Computed values

LuTaO4 (space group P-4m2), at 6 GPa by DFT (r2SCAN) => cell volume per atom 11 Å³ per atom; vs lab value: LuTaO4 (P2/c) at ambient pressure: volume = 11.92 Å³/atom (diffraction)
tetragonal HfNbO₄ (space group #115), at 1.5 gigapascals by PET-OMat-S (machine-learned potential) => cell volume per atom 11 Å³ per atom
PbHgSeTe (space group R3m) by rSCAN => cell volume per atom 30 Å³ per atom
orthorhombic FeMnNi₃Pd₃ (space group #25), uniaxial [001] strain of +0.8% by DFT-PBEsol => cell volume per atom 13 Å³ per atom
ZrTa4C5 (space group R-3m), -2% biaxial strain in the (0001) plane by DFT-PBE => cell volume per atom 11 Å³ per atom
rhombohedral AgMg (space group #166) by EAM (force field) (remark: doubtful: it relaxed to a cell whose proportions differ from the given one's by over 8%) => cell volume per atom 19 Å³ per atom; vs lab value: AgMg (Pm-3m): volume = 18.16 Å³/atom (diffraction)
tetragonal InPS₄ (space group #82) by DFT (r2SCAN) => cell volume per atom 25 Å³ per atom; vs lab value: volume = 23.87 Å³/atom (diffraction)
monoclinic BiSbSeTe₂ (space group #12), -3% isotropic strain within the (100) plane by PET-MAD-S 1.6+D3(BJ) (machine-learned potential) => cell volume per atom 31 Å³ per atom
rhombohedral Cl₂Zn (space group #166), at 0.5 gigapascals by PET-MAD-S 1.6+D3(BJ) (machine-learned potential) => cell volume per atom 21 Å³ per atom; vs lab value: Cl2Zn (P21/c) at ambient pressure: volume = 25.33 Å³/atom (diffraction)
Zn2SeTe (space group P3m1), at 6 GPa by Stillinger-Weber (force field) => cell volume per atom 24 Å³ per atom
cubic F₆NaSb (space group #225), uniaxial [110] strain of -0.8% by PET-OMAD-S+D3(BJ) (machine-learned potential) => cell volume per atom 18 Å³ per atom; vs lab value: unstrained F6NaSb (Fm-3m): volume = 17.13 Å³/atom (diffraction)
orthorhombic C₅NbTa₂Ti₂ (space group #44) by PET-OMAD-S (machine-learned potential) => cell volume per atom 11 Å³ per atom